DFT results

crystal & symmetry & system & method & remark & result & experiment \\
\hline
CrS (chromium sulfide) & P2$_{1}$/c, monoclinic & - & DFT-HSE06 & - & formation energy from the elements -1.03 eV per atom & CrS (monoclinic, C2/c): formation enthalpy -155.6 kJ/mol (298 K) \\
Na-Mg-Pb compound Na$_{2}$Mg$_{3}$Pb$_{2}$ & P4$_{2}$/mcm, tetragonal & - & DFT-r2SCAN & - & calculated density 4.93 g cm⁻³; decomposition energy (negative if stable) 21 meV per atom; cohesive energy E$_{c}$ 2.05 eV per atom; Fermi-level density of states 0.13 per eV per atom & - \\
Si2CO6 & Imma & - & DFT-r2SCAN & - & calculated minimum direct band gap 6.33 eV & - \\
Sr$_{2}$ZnAsN & P2$_{1}$/m, monoclinic & - & DFT-r2SCAN & - & modulus of rigidity (G) 35 GPa; Young modulus 88 GPa & - \\
MgSc2TaS6 & P-31m & - & r2SCAN+rVV10 & - & formation energy from the elements -1.63 eV per atom & - \\
NiPd$_{5}$Te (nickel palladium telluride) & P4/mmm, tetragonal & - & DFT-r2SCAN & - & volume 16.5 Å^3/atom & - \\
CuMnOSe & Pmmn & - & r2SCAN+rVV10 & - & formation energy from the elements -1.07 eV per atom & - \\
YScO3 & P63cm & - & DFT-r2SCAN & - & net magnetization 0.00 Bohr magnetons per atom & - \\
MnAs (manganese arsenide) & R-3m, rhombohedral & - & DFT-r2SCAN & - & volume 17.7 Å^3/atom & MnAs (Pnma): volume 16.73 Å³/atom (diffraction) \\
Mg2MnAl3 & R-3m & - & DFT-r2SCAN & - & calculated density 2.96 g cm⁻³; decomposition energy (negative if stable) 11 meV per atom; cohesive energy E$_{c}$ 3.04 eV per atom; Fermi-level density of states 0.39 per eV per atom & - \\
PbAu2O5 & Pmn21 & - & r2SCAN+rVV10 & - & net magnetization 0.00 Bohr magnetons per atom & - \\
In$_{2}$Sn$_{3}$Si$_{2}$ (indium tin silicide) & I4/mmm, tetragonal & - & DFT-r2SCAN & - & volume 25.1 Å^3/atom & - \\
NaSmS$_{2}$ (sodium samarium sulfide) & R-3m, rhombohedral & - & G₀W₀@HSE06 & 4f levels left out & lowest direct QP gap from one-shot GW starting from HSE06 4.89 eV; difference between the lowest direct and fundamental band gaps (E$_{dir}$ − E$_{g}$) from G₀W₀ on top of HSE06 0.80 eV & - \\
V(AsO3)(O2) & Cc & - & DFT-r2SCAN & - & calculated density 3.09 g cm⁻³; decomposition energy (negative if stable) 344 meV per atom; cohesive energy E$_{c}$ 4.63 eV per atom & - \\
ZrNbO4 & I41md & - & DFT-r2SCAN & - & max. atomic moment 0.47 μB; μ_0M_s 0.16 T; abs(P(E$_{F}$)) 100 %; energy gain of the FM state over the most stable alternative spin configuration 21.5 meV per magnetic atom & - \\
Mg$_{3}$TaO$_{5}$ (magnesium tantalum oxide) & P1, triclinic & - & DFT-r2SCAN & - & calculated density 5.96 g cm⁻³; decomposition energy (negative if stable) 60 meV per atom; cohesive energy E$_{c}$ 5.96 eV per atom & - \\
GdMoO$_{3}$ (gadolinium molybdenum oxide) & Pnma, orthorhombic & - & r2SCAN+U & - & volume 12.6 Å^3/atom & - \\
PtTe (platinum telluride) & R-3m, rhombohedral & - & the learned potential PET-MAD, at its own relaxed structure and not DFT's & - & volume after relaxation with a machine learning potential 23.63 Å^3/atom; formation energy from a machine learning potential at its own optimized geometries -0.390 eV per atom; machine-learned force field energy above the hull of competing phases at MLFF-optimised geometries -24 meV per atom & volume 22.65 Å³/atom (diffraction) \\
Ca$_{2}$MnNbO$_{6}$ (calcium manganese niobium oxide) & P1, triclinic & - & DFT-r2SCAN & - & volume 11.6 Å^3/atom & - \\
Be$_{4}$P$_{2}$S & I-4m2, tetragonal & - & r2SCAN+rVV10 & - & bulk modulus B 98 GPa & - \\
U-Ir-Zn compound U$_{2}$IrZn$_{3}$ & P6$_{3}$/mmc, hexagonal & (20-21) facet & DFT-r2SCAN & - & surface energy σ 1.53 J/m² & - \\
SrCu$_{2}$F$_{6}$ (strontium copper fluoride) & C2/c, monoclinic & - & r2SCAN+rVV10 & - & net magnetization 0.00 Bohr magnetons per atom & - \\
CaYFe$_{3}$NiSi$_{4}$ & Pmm2, orthorhombic & spin-restricted & DFT-r2SCAN & - & formation energy from the elements -0.48 eV per atom & - \\
La-Pd compound La$_{2}$Pd$_{17}$ & R-3m, rhombohedral & (21-31) facet & DFT-r2SCAN & - & surface energy σ 1.51 J/m² & - \\
Be(SCN)2 & P3m1 & - & DFT-HSE06 & - & calculated bandgap 0.66 eV & - \\
Y$_{2}$Cr$_{2}$O$_{7}$ (yttrium chromium oxide) & I4$_{1}$/a, tetragonal & - & r2SCAN+U & - & net magnetization 0.36 Bohr magnetons per atom & - \\
TiV$_{2}$O$_{6}$ (titanium vanadium oxide) & P4$_{2}$/m, tetragonal & - & r2SCAN+U & - & modulus of rigidity (G) 104 GPa; Young modulus 268 GPa & - \\
Nb5GaSb2 & I4/mcm & - & DFT-r2SCAN & the crystal is unstable & exothermicity of the H$_{2}$ uptake reaction 0.56 eV per molecule & - \\
Mo-Ni-Cu compound MoNi$_{2}$Cu & Pmma, orthorhombic & - & DFT-r2SCAN & - & calculated density 9.66 g cm⁻³; decomposition energy (negative if stable) 44 meV per atom; cohesive energy E$_{c}$ 4.70 eV per atom; Fermi-level density of states 0.62 per eV per atom & - \\
Ti$_{2}$TaC (titanium tantalum carbide) & C2/m, monoclinic & - & DFT-r2SCAN & - & formation energy from the elements -0.49 eV per atom & - \\
Hf$_{10}$MnSb$_{5}$ (hafnium manganese antimonide) & I422, tetragonal & - & DFT-r2SCAN & - & calculated density 12.09 g cm⁻³; decomposition energy (negative if stable) -14 meV per atom; cohesive energy E$_{c}$ 5.49 eV per atom; Fermi-level density of states 0.66 per eV per atom & - \\
CaVO$_{3}$F & P4/nmm, tetragonal & - & DFT-r2SCAN & - & calculated density 3.56 g cm⁻³; decomposition energy (negative if stable) 187 meV per atom; cohesive energy E$_{c}$ 5.68 eV per atom; Fermi-level density of states 0.04 per eV per atom & - \\